Simulation summary

Formula & Symmetry & experiment & Theory & Remark & Calculated band gap [eV] \\
\hline
double perovskite LiSr$_2$ReO$_6$ & Fm$\bar{3}$m & - & DD-r2SCANH with spin-orbit coupling & - & 3.82 \\
MoTeSe & Pnnm & - & HSE06+D3 & - & 0.93 \\
KCuZrSe$_3$ & Cmmm & KCuZrSe3 (Cmcm): band gap = 0.9 eV (powder, diffuse reflectance) & HSE & - & 0.93 \\
Li$_3$BN$_2$ & P4$_2$/mnm & - & r2SCAN+rVV10 & - & 3.99 \\
AlSbO$_4$ & I4$_1$md & - & DD-r2SCANH with spin-orbit coupling & - & 4.90 \\
spinel CdGa$_2$O$_4$ & - & band gap = 3.5 eV (powder, diffuse reflectance) & DD-r2SCANH with spin-orbit coupling & - & 4.42 \\
RbNaAsH & P3m1 & - & GW (G0W0 from r2SCAN) & - & 2.22 \\
TlGaSe$_2$ & I4/mcm & TlGaSe2 (monoclinic, C2/c): band gap = 1.95 eV (indirect) & HSE06+D3 & - & 0.79 \\
Rb$_2$Zn$_2$TeS$_4$ & C2/m & - & HSE & - & 2.60 \\
GaSiAsS & P$\bar{6}$m2 & - & HSE & - & 1.62 \\
Na$_2$ZnBr$_4$ & I$\bar{4}$2m & - & evGW0 & - & 7.12 \\
ordered GaI$_{0.5}$Cl$_{3.5}$ & C2 & - & r2SCAN+rVV10 & - & 2.33 \\
Na$_3$Sm$_2$(BO$_3$)$_3$ & Cm & - & r²SCAN & 4f levels left out & 4.66 \\
ScOI & Pmmn & - & DD-RSH-CAM with spin-orbit coupling & - & 4.31 \\
SrPbSeS & R3m & - & HSE & - & 2.27 \\
Y$_2$C$_2$BrF & C2/m & - & r2SCAN+rVV10 & - & 0.00 \\
RbHS & P2$_1$/m & - & DD-RSH-CAM with spin-orbit coupling & - & 6.14 \\
GaAsP$_2$O$_8$ & C2 & - & G0W0 with spin-orbit coupling & - & 6.92 \\
Li2CrO3 & Cmc21 & - & r2SCAN+U & - & 1.40 \\
GeBr5Cl & P1 & - & r2SCAN+rVV10 & - & 2.44 \\
Sn$_3$O$_4$ & P2$_1$/c & Sn3O4 (P21/c): band gap = 2.46 eV (powder, nanostructure, UV-vis diffuse reflectance) & DD-RSH-CAM with spin-orbit coupling & - & 2.84 \\
Ra$_2$ZnTeO$_6$ & Fm$\bar{3}$m & - & HSE & - & 2.24 \\
Sr$_6$Pb$_2$SnSe$_9$ & Cm & - & HSE & - & 2.27 \\
NaHoTi$_2$O$_6$ & Pmc2$_1$ & - & HSE & 4f levels left out & 4.55 \\
BaTi$_2$SnO$_6$ & R3m & - & evGW0 & - & 3.64 \\
AgRh(CO3)2 & R-3c & - & HSE & - & 3.66 \\
Li$_3$NbO$_4$ & Cmcm & - & HSE & - & 4.35 \\
Al2N3H3 & Imm2 & - & HSE & - & 2.90 \\
K$_3$Nb$_3$O$_6$(BO$_3$)$_2$ & P31m & - & HSE & - & 3.91 \\
Ba$_2$PdSn & Amm2 & - & r²SCAN & - & 0.00 \\
HfNbHS$_4$ & P3m1 & - & r2SCAN+D4 & - & 0.91 \\
RbKPdTe$_2$ & Imm2 & - & HSE & - & 1.01 \\